Simulation summary

Within PBE, TiMoN₂ (Pmma) is found to have a density of states within about 0.4 eV of the Fermi energy of 0.379 states/eV per atom and a total energy with respect to the Cc-ordered phase of 2.959 meV per atom. Within MACE-MPA-0 (machine-learned potential), Ga₃InSb₄ (Cm) is found to have a mean atomic volume of 31.3 A^3/atom. Within HSE06, ZnSnSi₂O₇ (C2) is found to have a calculated band-gap energy of 5.02 eV. Within LDA, Hg₄CdTe₅ (Imm2) is found to have a D_calc of 7.690 g cm⁻³, a ⟨dNN⟩ of 2.789 Å, a lattice constant a of 4.574 Å, a lattice parameter b of 22.80 Å, a length of lattice vector c of 6.430 Å and a mean distance d_avg of the 4 nearest atoms from the Cd site of 2.785 Å. Within PBE, CoSbO₄ (I4̄m2) is found to have a density of states within about 0.2 eV of the Fermi energy of 0.368 states/eV per atom and a DOS spin polarization near EF of -52.15 %. Within rev-vdW-DF2, Sr₂Pb₂O₃S (Fmm2) (-1.6% biaxial strain in the (001) plane) is found to have an elastic strain energy of 2.645 meV per atom and an avg. in-plane stress (+ = tension) of -1.138 GPa. Within PBE, CoNi2Cu2 (I4/mmm) is found to have a product of resistivity and electron mean free path, averaged over directions of 7.330 10⁻¹⁶ Ω m², a basal-plane ρλ of 6.449 10⁻¹⁶ Ω m² and a ρλ figure of merit for c-axis transport of 10.09 10⁻¹⁶ Ω m². CdHfAs2O8 (I-4m2) (-2.4% biaxial strain in the (001) plane, other dimensions held) was studied in PBEsol, where its ⟨dNN⟩ equals 1.770 Å, its shortest O–neighbor distance in the first coordination shell equals 1.694 Å and its longest O–neighbour distance in the first coordination sphere equals 1.700 Å. Within PBE, RbTlBi₂O₄ (C2) (+1% uniaxial strain along [100]) is found to have a mean atomic volume of 23.6 A^3/atom. GaAl₃P₂As₂ (Pm) (+1% biaxial strain in the (001) plane) was studied in PBE, where its static dielectric constant ε0 equals 12.0. KCrBr₃ (Pm3̄m) was studied in PBEsol, where its ΔHf equals -1.17 eV per atom. InB₅AsSb₅ (Cm) was studied in PBE, where its density of states within about 0.4 eV of the Fermi energy equals 0.114 states/eV per atom. Within PBEsol0, HfTi₂GeO₈ (P2/m) is found to have a calculated smallest direct gap of 3.978 eV. Cs₂NaYCl₆ (P4/mmm) (at 8 GPa) was studied in r2SCAN, where its me* equals 0.97 m_0. Within r2SCAN, H₂Hg₂SiO₅ (Imm2) is found to have a me* of 0.36 m_0. Within SevenNet-l3i5 (machine-learned potential), LaFeSe₃ (Pm3̄m) is found to have a B0 of 70 GPa. MoCrNi₂ (P4/mmm) (-1.2% biaxial strain in the (001) plane) was studied in PBE (remark: doubtful), where its mean magnitude of the group velocity on the Fermi surface equals 2.855 10⁵ m/s, its elastic strain energy equals 3.871 meV per atom and its avg. in-plane stress (+ = tension) equals -4.469 GPa. In experiments on unstrained BaGe (Cmcm), the volume is 32.45 Å³/atom (diffraction). Within PBE, BaGe (Cmcm) (-1% uniaxial strain along [001]) is found to have a mean atomic volume of 33.7 A^3/atom. Within LDA, MnBi₂Se₂Te₂ (R3m) (+2% biaxial strain in the (0001) plane, other dimensions held) is found to have a maximum local spin moment of 4.662 μB. When Cu2CdSiTe4 (I-42m) is measured, the density is 5.8811 g/cm³ (tetragonal, calculated from X-ray cell) and a = 6.12, c = 11.79 Å (tetragonal). Within PBE, Cu₂CdSiTe₄ (I4̄2m) is found to have a D_calc of 5.603 g cm⁻³, a ⟨dNN⟩ of 2.622 Å, a lattice constant a of 6.208 Å, a length of lattice vector c of 11.97 Å and a mean distance d_avg of the 4 nearest atoms from the Si site of 2.582 Å. Within PBE, Si₃C₂Ge (I4̄m2) is found to have a density of states within about 0.2 eV of the Fermi energy of 0.154 states/eV per atom. Within LDA, CSi₃ (P3m1) (remark: doubtful: it includes the strain energy of another functional's geometry) is found to have a ΔHf of 0.29 eV per atom. Within PBE, MoCu2Al (F-43m) is found to have a magnetization M of 0.36 μB/atom. In the lab, Bi2Te3 (R-3m) shows a band gap of 0.13 eV (298 K). Bi2Te3 (R-3m) was studied in HSE06@PBE, where its calculated band-gap energy equals 0.53 eV. Within LAK, ReSSe (R3m) (remark: doubtful: it includes the strain energy of another functional's geometry) is found to have a ΔHf of -0.16 eV per atom. In the lab, Ge (Fd-3m) shows a volume of 22.63 Å³/atom (diffraction). Ge-II was studied in GFN1-xTB (tight binding), where its mean atomic volume equals 19.2 A^3/atom. Bi₄S₃Te₃ (R3m) (+1% biaxial strain in the (0001) plane) was studied in PBE+D3(BJ), where its mean atomic volume equals 29.4 A^3/atom. In experiments on WSi2 (I4/mmm), the highest zone-centre phonon is 450 cm⁻¹ (film, Raman scattering). Within PET-OMat-S (machine-learned potential), WSi2 (P4/mmm) (remark: without LO-TO splitting) is found to have a highest Γ-point phonon frequency of 488 1/cm. MgHgCl₄ (P4̄m2) was studied in PBE+D3(BJ) (remark: doubtful), where its directionally averaged hole effective mass (harmonic mean) equals 1.377 m_0. ErZrC2 (R-3m) was studied in PBE+U, where its D(EF) equals 0.430 states/eV per atom, its mean magnitude of the group velocity on the Fermi surface equals 6.667 10⁵ m/s, its DOS spin polarization near EF equals -3.53 % and its maximum local spin moment equals 2.992 μB. Mo₂SSe₂Te (P3m1) (+1.5% biaxial strain in the (0001) plane, other dimensions held) was studied in PBE0@PBE, where its calculated smallest direct gap equals 1.802 eV. Within MACE-MPA-0 (machine-learned potential), In₇AlP₇As (Pm) is found to have a mean atomic volume of 26.2 A^3/atom.